Simulation summary

1. SnSrN2 [I-42d]: HSE06 computed band gap 2.18 eV
2. PtY3TeI2 [R3m]: r2SCAN+rVV10 barrier to sliding 1.27 meV/Å², barrier to sliding, at the harder gap if there are two 1.27 meV/Å²
3. ⅔ F + ⅓ H on diamond (111): PBEsol grafting energy 0.692 eV per site
4. B2 BePd(110) [Pm-3m]: PBE work function 5.03 eV
5. half-Heusler YPdBi [F-43m]: r²SCAN volume 24.9 Å³/atom
6. GdPdP [P63/mmc]: r²SCAN largest atomic moment 7.06 μB, magnetisation 1.43 T, size of the spin polarisation at Fermi level 68 %, lead of parallel spins over the best other order 8 meV per magnetic atom
7. In3Lu5 [P63/mcm]: PBE formation energy -0.33 eV/atom
8. HfNa2I6 [R-3]: r2SCAN+rVV10 volume 37.4 Å³/atom
9. Cs2ZnO2 [P21/c]: r²SCAN computed least direct gap 2.43 eV
10. VNiPd6 [Pm]: r²SCAN largest atomic moment 1.60 μB, magnetisation 0.03 T, size of the spin polarisation at Fermi level 52 %, lead of parallel spins over the best other order -21.6 meV per magnetic atom
11. Cu2Y [P6/mmm]: r²SCAN volume 18.2 Å³/atom; vs expt.: Cu2Y (Imma): volume = 18.07 Å³/atom (diffraction)
12. TcLi5O6 [C2/m]: r2SCAN+rVV10 formation energy -2.02 eV/atom
13. Ir3Ru5B4 [P-6m2]: r²SCAN density 13.66 g/cm³, energy above competing phases 52 meV/atom, cohesive energy 6.67 eV/atom, states at Fermi level 0.48 per eV per atom
14. NiDyB4 [Pbam]: r²SCAN (remark: 4f moments left out) net magnetic moment 0.00 μB/atom
15. AlMnAu2 [Fm-3m]: r²SCAN formation energy -0.37 eV/atom
16. 675 °C-annealed MoS2 with a WS2 content of 30% and niobium doping of 10^20.7 cm⁻³ (growth conditions: 1100 °C, anion share 0.75, 10^−4 bar hydrogen): our DFT code (r2SCAN) (remark: hydrogen from H2 or its compound with the anion, whichever gives it the lower chemical potential) log10 of the holes per cm³ 20.70, acceptor level 0.102 eV, supersaturation -0.113 eV
17. AlSbO4 [Pnc2]: r2SCAN+rVV10 computed least direct gap 2.98 eV
18. CuAlO2, doped with 10^20.1 cm⁻³ Mg, grown at 500 °C with anion share 1 and copper share 0.5 and 10^−2 bar of hydrogen, annealed at 500 °C: VASP (PBEsol) (remark: hydrogen from H2 or its compound with the anion, whichever gives it the lower chemical potential) log10 of the holes per cm³ 18.36, log10 of the solubility per cm³ 21.47, supersaturation -0.465 eV
19. CaLi2SiSe4 [I-42m]: r²SCAN density 3.66 g/cm³, energy above competing phases 17 meV/atom, cohesive energy 3.83 eV/atom
20. Au9Lu8Na2(001) [I4/mmm]: r2SCAN+rVV10 work function 2.70 eV
21. Rh2KSb2 [I4/mmm]: r2SCAN+rVV10 volume 24.6 Å³/atom
22. Ca(PF6)2 [R-3]: r²SCAN volume 13.3 Å³/atom
23. Pt3Cd [Pm-3m]: PBE volume 16.4 Å³/atom
24. fcc Sc(111): PBE work function 3.58 eV; vs expt.: Sc (phase not stated): work function = 3.5 eV (polycrystal, preferred literature value)